Crystal & Space group & Case & Functional & Remark & Result & experimental value \\
\hline
orthorhombic germanium diselenide & Fdd2 & (100) surface plane, film thickness 9.8 Å & revTPSS & - & conduction band minimum below the vacuum level 4.24 eV & - \\
Ga4N3P & P3m1 & Cd substituting for Ga (site 2 of 4), 1 in 16 & LDA & - & mean density of states in a window of roughly ±0.4 eV centred on EF 0.054 states/eV per atom & - \\
trigonal AsGaInP & P3m1 & - & r²SCAN & - & calculated lowest direct bandgap 0.289 eV & - \\
monoclinic Cu4Ni & C2/m & (001) surface plane, film thickness 10.9 Å & MEAM (force field) & - & specific surface energy 1.41 J/m^2 & - \\
Ga3P2As & P3m1 & (11-20) surface, 3.9 Å film & WC & - & calculated lowest direct bandgap 1.899 eV & - \\
HfSTe & P3m1 & sheet, 3 layers & LDA & - & mean density of states in a window of roughly ±0.2 eV centred on EF 0.264 states/eV per atom & - \\
B2 potassium chloride & Pm-3m & (110) surface plane, film thickness 8.1 Å & HSE06@PBE & - & calculated lowest direct bandgap 5.359 eV & bulk KCl (rocksalt, Fm-3m): band gap = 8.4 eV \\
In2Ga3As5 & C2 & - & vdW-DF & - & ΔHf -0.32 eV/atom & - \\
orthorhombic Au3In & Pmmn & - & SevenNet-l3i5 (machine-learned potential) & - & mean atomic volume 19.1 A^3/atom & volume = 17.98 Å³/atom (diffraction) \\
orthorhombic tantala & Cmmm & - & PBE & - & unit-cell edge length a 3.871 Å; lattice parameter b 13.14 Å; unit-cell edge length c 3.889 Å & - \\
zinc-blende InP & F-43m & - & PBE+D4 & - & B0 66 GPa & bulk modulus = 71 GPa (cubic) \\
zinc iodide & - & Br incorporated on the I sublattice in a sheet, 1 of 24 replaced & HSE06 & - & calculated largest energy gap near the Fermi level 3.880 eV; calculated energy of the lowest unoccupied state relative to the highest occupied state 3.880 eV & - \\
rhombohedral S8Sn3Ti & R-3m & neutral S-site vacancy (next to 3 Sn), 24-atom supercell, elemental reference states & BLYP & doubtful: it includes the strain energy of another functional's geometry & formation energy E_f 0.45 eV & - \\
orthorhombic ordered Mg0.5Zn0.5O & Cmmm & - & GW (G₀W₀@PBE) & - & calculated VBM–CBM gap 3.82 eV & Mg0.5Zn0.5O (alloy): band gap = 4.5 eV (film) \\
Bi2Pd & I4/mmm & neutral Bi vacancy, under -1.2% of biaxial strain in the (001) plane, 27-atom cell, Bi-rich & rev-vdW-DF2 & - & formation energy E_f 0.47 eV & - \\
HfZrC2 & P4/mmm & P substituting for C (next to 2 Hf and 4 Zr), 1 in 16 & r²SCAN & - & unit-cell edge length a 3.334 Å; unit-cell edge length c 4.711 Å; average of the 6 shortest interatomic distances from the doping site 2.470 Å; relative variation of the volume per atom 2.589 % & - \\
monoclinic C3HfNZr3 & C2/m & - & PBE+rVV10L & doubtful: it includes the strain energy of another functional's geometry & formation energy referenced to the I4/mmm phases of HfZr3N4 and HfZr3C4 -45.63 meV atom⁻¹ & - \\
silicon & - & (001) surface plane, 13.7 Å slab, dangling bonds saturated with H & optB88-vdW & - & calculated lowest direct bandgap 1.292 eV & bulk Si (diamond, Fd-3m): smallest direct gap = 3.4 eV (approximate) \\
aluminum phosphide & - & slab model of the (110) surface, ca. 10 Å thick, outermost phosphorus exchanged for arsenic & HSE06@PBE & - & calculated lowest direct bandgap 1.997 eV & - \\
tetragonal ordered ZnSe0.5S0.5 & P-4m2 & neutral Se-site vacancy, 32-atom supercell, elemental reference states & LDA & - & formation energy E_f 3.61 eV & - \\
hexagonal AlBaSi & P-6m2 & La incorporated on the Ba sublattice, 1 of 8 replaced & LDA & - & mean density of states in a window of roughly ±0.4 eV centred on EF 0.486 states/eV per atom & - \\
W4GaS8 & F-43m & (001) surface, 14.7 Å film & PBE & - & WF 4.64 eV & - \\
trigonal ordered Ga0.75Al0.25N & P3m1 & (11-20) surface plane, film thickness 6.4 Å & WC & - & IP 5.94 eV & - \\
Hf2ZrS2Se4 & Cm & sheet, 1 layer & PBE+D3(BJ) & - & conduction band minimum below the vacuum level 5.10 eV & - \\
LaPd2Sb2 & P4/nmm & K substituting for La, 1 in 6 & PET-MAD-S 1.6 (machine-learned potential) & - & substitution energy E_sub 2.00 eV & - \\
tetragonal Ge2PbSi & P-4m2 & B incorporated on the Si sublattice, 1 of 8 replaced & SevenNet-l3i5 (machine-learned potential) & - & substitution energy E_sub 0.85 eV & - \\
Zn5SeTe4 & I-4 & - & PBEsol & - & lowest zone-centre optic mode frequency (negative when imaginary) 62.74 cm⁻¹ & - \\
chalcopyrite copper gallium sulfide & - & (110) surface plane, film thickness 3.8 Å & PBEsol+D3 & - & IP 5.92 eV & - \\
TaSnS2 & P63/mmc & I substituting for S, 1 in 16 & optB88-vdW & doubtful & mean density of states in a window of roughly ±0.4 eV centred on EF 0.271 states/eV per atom & - \\
ZrSnS2Se2 & P2/m & - & PBE+D3(BJ) & - & mean density of states in a window of roughly ±0.2 eV centred on EF 0.193 states/eV per atom & - \\
Si4C3Ge & P-4m2 & neutral Ge vacancy, 32-atom cell, from the pure elements & PET-OMat-S (machine-learned potential) & - & formation energy E_f -2.31 eV & - \\
tetragonal Ba2HfO6Zr & P4/mmm & F incorporated on the O sublattice (next to 2 Zr), 1 of 18 replaced & RPBE & doubtful & M_tot per cell 0.214 μB; maximum atom-resolved spin moment 0.043 μB & - \\